DFT results

formula & space group & system & measured & theory & remark & result \\
\hline
orthorhombic Ba$_3$O & Cmme, no. 67 & - & - & LDA & - & calculated band gap E$_g$ 0.00 eV \\
URuGa5 & P4/mmm & - & - & r²SCAN & - & cell volume per atom 18.1 Å3/atom \\
monoclinic ordered HgSe$_{0.75}$S$_{0.25}$ & Pm, no. 6 & - & - & HSE06+D3(BJ) & - & median energy of optical excitations 5.077 eV \\
C16H6Cl2N4 & P21/c & - & volume = 11.69 Å³/atom (296 K, diffraction) & r2SCAN+D3(BJ) & - & cell volume per atom 11.2 Å3/atom \\
rhombohedral Sr$_2$LuIn$_3$O$_8$ & R$\bar{3}$m, no. 166 & - & - & MACE-MPA-0 (machine-learned potential) & - & cell volume per atom 15.8 Å3/atom \\
C3Si & Pmma & +1.5% biaxial strain in the (001) plane & - & PBEsol & - & cell volume per atom 8.2 Å3/atom \\
tetragonal Pd$_5$Ag$_2$Te & I4mm, no. 107 & - & - & PBEsol & - & lattice parameter a 6.662 angstrom; ρ 11.33 g/cm^3 \\
trigonal Pb$_2$ZrO$_6$ & P$\bar{3}$m1, no. 164 & - & - & PBEsol & - & ρ 9.196 g/cm^3; average nearest-neighbor distance ⟨d$_{NN}$⟩ 2.233 angstrom; lattice parameter a 3.588 angstrom; unit-cell parameter c 9.742 angstrom; ⟨d⟩ from the Pb site to its 8 NNs 2.309 angstrom \\
orthorhombic Mg$_3$ScTe$_4$ & Cmmm, no. 65 & - & - & PET-OMat-S (machine-learned potential) & - & bulk modulus B 46 GPa \\
monoclinic SrW$_2$O$_6$ & C2/m, no. 12 & - & - & PBEsol & - & median energy of optical excitations 5.560 eV \\
monoclinic Na$_3$Mn$_2$BiO$_6$ & C2/m, no. 12 & at 15 GPa & - & PBE0-1/3 & - & net magnetization 0.00 μB/atom \\
CrIn$_{2}$TeO$_{8}$ & Cmmm & - & - & HSE06 & - & net magnetization 0.17 μB/atom \\
Ta4CoCu3Al4 & Amm2 & - & - & EAM (force field) & - & cell volume per atom 15.1 Å3/atom \\
C4H9N5 & C2/c & -1% biaxial strain in the (001) plane & - & SG4 & doubtful & m$_h$* (harmonic average over directions) 3.469 m_e \\
tetragonal CuLaOTe & P4/nmm, no. 129 & - & - & MACE-MPA-0 (machine-learned potential) & - & cell volume per atom 20.5 Å3/atom \\
monoclinic Cl & C2/m, no. 12 & - & Cl (Cmce): volume = 29.05 Å³/atom (diffraction) & PET-OMAD-S+D3(BJ) (machine-learned potential) & - & cell volume per atom 24.8 Å3/atom \\
monoclinic MnSnS$_4$ & P2/m, no. 10 & spins alternating (010) planes & - & BEEF-vdW & - & calculated band gap E$_g$ 0.21 eV \\
MnFeCo2Pt6 & P21/m & - & - & SevenNet-l3i5 (machine-learned potential) & not the ground state & heat of formation -0.19 eV atom⁻¹ \\
monoclinic ordered MoTe$_{1.75}$Se$_{0.25}$ & Cm, no. 8 & -3.6% biaxial strain in the (100) plane & - & HSE06@PBE & - & calculated band gap E$_g$ 1.01 eV \\
CHF3 & P63 & at 8 GPa & - & LDA & doubtful & m$_h$* (harmonic average over directions) 6.144 m_e \\
Pd4Au5 & C2/m & - & - & LDA & - & calculated band gap E$_g$ 0.00 eV \\
orthorhombic CoPd$_2$ & Cmcm, no. 63 & spins up-down-up-down & - & LDA & - & net magnetization 0.00 μB/atom \\
Ca1 O8 Sr1 Y4 & F$\bar{4}$3m & under biaxial strain of -0.8% in the (001) plane & - & HSE06 & - & calculated band gap E$_g$ 5.54 eV \\
YCo & Cmcm & -2% uniaxial strain along [100] & - & PBEsol & - & cell volume per atom 19.1 Å3/atom \\
CH3N3O2Se & P-1 & at 4 GPa & - & r2SCAN+D3(BJ) & - & longest center-to-vertex distance in the N coordination polyhedron 1.228 angstrom; (V − V$_0$)/V$_0$ -14.25 % \\
monoclinic Mg$_2$Co$_2$Ga$_3$ & C2/m, no. 12 & - & - & PET-OMat-S (machine-learned potential) & - & modulus of rigidity (Hill average) 37.98 GPa; VRH-averaged elastic modulus E 98.54 GPa; ν$_{VRH}$ 0.297; polycrystalline longitudinal elastic wave velocity v$_l$ 4.809 km s⁻¹; polycrystalline transverse sound velocity 2.584 km s⁻¹; Debye temperature from elastic constants 343.3 K \\
cubic CsNa$_2$As & Fm$\bar{3}$m, no. 225 & - & - & HSE06 & - & cell volume per atom 28.8 Å3/atom \\
Ir8Ni & I4/mmm & -1% biaxial strain in the (110) plane & - & PBEsol & - & cell volume per atom 13.6 Å3/atom \\
tetragonal Y$_2$Pd$_3$ZnSi$_4$ & P$\bar{4}$m2, no. 115 & - & - & HSE06 & - & average DOS within approximately ±0.2 eV of the Fermi level 0.241 states/eV per atom \\
rhombohedral Mg$_2$HgZnS$_4$ & R3m, no. 160 & R3m order with 10% unlike pairs & - & PBEsol & - & heat of formation -0.93 eV atom⁻¹ \\
WTi2Al3 & Amm2 & - & - & PBEsol & - & average DOS within approximately ±0.2 eV of the Fermi level 0.692 states/eV per atom \\
tetragonal O & P4$_2$/mnm, no. 136 & - & - & LDA+SOC & - & largest single-site spin moment (m$_{max}$) 0.802 μ_B; magnitude of the largest atomic orbital magnetic moment 0.001 μ_B \\